WC gives ScInN2 (P4/mmm) a V/N of 12.1 Å³ per atom.
r2SCAN+D3(BJ) predicts that ordered AlP0.5As0.5 (R3m) ((0001) biaxial strain, ε = -1%) has a V/N of 21.1 Å³ per atom.
vdW-DF-C09 predicts that Ta3Ir2Co6Al (Cm) has a V/N of 13.0 Å³ per atom.
PET-OMat-S (machine-learned potential) predicts that MnZnS2 (Cm) ((010) biaxial strain, ε = +2%) has a V/N of 21.7 Å³ per atom.
SevenNet-0+D3(BJ) (machine-learned potential) gives HfZr2TiO8 (P2) (P2 configuration, 75% heteroatomic pairs) a V/N of 13.8 Å³ per atom.
SevenNet-l3i5 (machine-learned potential) gives HfTi2Cr2N5 (R3m) a V/N of 9.7 Å³ per atom.
PW91 predicts that rock-salt zirconium nitride (Fm-3m) has a V/N of 12.0 Å³ per atom. Experimentally, it has a volume of 11.99 Å³/atom (diffraction).
PBEsol predicts that β-quartz silica (uniaxial strain ε = -3.6% along [1-100]) has a V/N of 13.7 Å³ per atom. In experiments on unstrained SiO2 (P6222), the volume is 13.23 Å³/atom (diffraction).
PBE gives NbO2 (niobium dioxide) (C2/m) a V/N of 13.7 Å³ per atom. As measured, NbO2 (I41/a) has a volume of 11.71 Å³/atom (diffraction).
MACE-MPA-0 (machine-learned potential) predicts that ZrNiGe2 (Pmn21) has a V/N of 16.4 Å³ per atom.
PBE gives TaNbSe5 (Pmm2) (remark: doubtful: it relaxed to a cell whose proportions differ from the given one's by over 8%) a V/N of 34.4 Å³ per atom.
LDA gives cubic barium stannate (Pm-3m) a V/N of 13.6 Å³ per atom. As measured, BaSnO3 (Pm-3m) has a volume of 13.87 Å³/atom (diffraction).
PET-OMat-S (machine-learned potential) gives Hg2AsBr (P3m1) a V/N of 33.9 Å³ per atom.
PET-OMat-S (machine-learned potential) gives LiS (lithium disulfide) (P-62m) a V/N of 16.8 Å³ per atom.
GFN1-xTB (tight binding) gives W3MoSe8 (Pmm2) (-1.5% uniaxial strain along [010]) a V/N of 18.8 Å³ per atom.
LDA predicts that SnWO5 (I4mm) has a V/N of 18.2 Å³ per atom.
PET-OMat-S (machine-learned potential) predicts that CoCuAl2 (P4/mmm) has a V/N of 12.4 Å³ per atom.
PBE+D3 gives Sb2Te3 (antimony telluride) (R-3m) (at p = 6 GPa) a V/N of 29.5 Å³ per atom. In experiments on Sb2Te3 (R-3m) at ambient pressure, the volume is 31.97 Å³/atom (302 K, diffraction).
RPBE gives L10 NiFe (P4/mmm) a V/N of 11.7 Å³ per atom. Experiment gives it a volume of 11.49 Å³/atom (diffraction).
PBE+D3(BJ) predicts that MoReSe4 (P-6m2) has a V/N of 19.4 Å³ per atom.
CHGNet 0.3.0 (machine-learned potential) predicts that Nb3ZrCN3 (Pm) ((001) biaxial strain, ε = -2.4%) has a V/N of 11.1 Å³ per atom.
PBE predicts that ZrTi2N3 (P-3m1) (uniaxial strain ε = +0.75% along [0001]) has a V/N of 10.5 Å³ per atom.
PBE predicts that double perovskite strontium nickel tungstate (I4/m) (at p = 10 GPa) has a V/N of 11.8 Å³ per atom. Experimentally, Sr2NiWO6 (I4/m) at ambient pressure has a volume of 12.22 Å³/atom (diffraction).
PET-OMat-S (machine-learned potential) predicts that Cr2NbMoN4 (P3m1) ((0001) biaxial strain, ε = +1%) has a V/N of 9.6 Å³ per atom.
PBEsol predicts that K4PbO4 (P-1) (at 1 GPa) has a V/N of 19.9 Å³ per atom. Measurements on K4PbO4 (P-1) at ambient pressure find a volume of 20.79 Å³/atom (diffraction).
PET-MAD-S 1.6 (machine-learned potential) gives HgZn3S2Te2 (P3m1) (-3% biaxial strain in the (0001) plane) a V/N of 24.6 Å³ per atom.
PBE predicts that AgAsSe2 (R-3m) (at p = 1 GPa) has a V/N of 21.5 Å³ per atom. When AgAsSe2 (R-3m) at ambient pressure is measured, the volume is 22.54 Å³/atom (diffraction).
PBE+U gives CsMnPO4 (Pnma) a V/N of 18.9 Å³ per atom.
PBE predicts that Pt4PbBi2Sb (Pmm2) has a V/N of 23.0 Å³ per atom.
GFN1-xTB (tight binding) gives PbSi3CGe3 (Pmm2) a V/N of 21.4 Å³ per atom.
SevenNet-l3i5 (machine-learned potential) predicts that HfTiNbN3 (I4mm) (uniaxial strain ε = -0.5% along [110]) has a V/N of 10.9 Å³ per atom.
PBEsol predicts that Na2FeCdAs2 (P-4m2) (ferromagnetic configuration) has a V/N of 20.7 Å³ per atom.